Simulation summary

Q: What does r2SCAN give for Cl5 Cs2 I1 Si1 [I4mm, no. 107]?
A: The atomic volume is 33 Å³ per atom.

Task: estimate the HSE03 result for Cu3AsS4 [I-42m] (+3% uniaxial strain along [100]).
Answer: atomic volume 19 Å³ per atom
As measured, unstrained Cu3AsS4 (Pmn21) has a volume of 18.46 Å³/atom (diffraction).

Q: What does HISS+SOC give for antiperovskite K3OI?
A: The atomic volume is 30 Å³ per atom.
Experimentally, K3OI (Pm-3m) has a volume of 29.49 Å³/atom (diffraction).

Q: What does CHGNet 0.3.0 (machine-learned potential) give for LiGaSeS [I212121] (-0.75% biaxial strain in the (001) plane)?
A: The atomic volume is 22 Å³ per atom.